With DFT-PBEsol, we obtain for Tc₂N in #194 a cell volume per atom of 11.0 Å3/atom.
With r2SCAN+rVV10, we obtain for Tl₂Ag₂TiS₄ in #121 a cell volume per atom of 28.4 Å3/atom.
Calculations on samarium aluminate perovskite (spin-unpolarized) with DFT-PBE yield a cell volume per atom of 10.8 Å3/atom. Experimentally, SmAlO3 (Pnma) has a volume of 10.46 Å³/atom (diffraction).
With DFT-PBE, we obtain for LaCoGe in #129 a cell volume per atom of 20.9 Å3/atom. In the lab, LaCoGe (P4/nmm) shows a volume of 20.60 Å³/atom (diffraction).
Calculations on LuAgSn in P63mc with DFT-r2SCAN yield a cell volume per atom of 22.8 Å3/atom.
With DFT-r2SCAN, we obtain for GdHg₆Sn in #225 a cell volume per atom of 24.9 Å3/atom.
With DFT-PBE, we obtain for CsKCl2 in R-3m a cell volume per atom of 38.1 Å3/atom.
With r2SCAN+D4, we obtain for C₈N₄S₈ in #2 a cell volume per atom of 20.0 Å3/atom.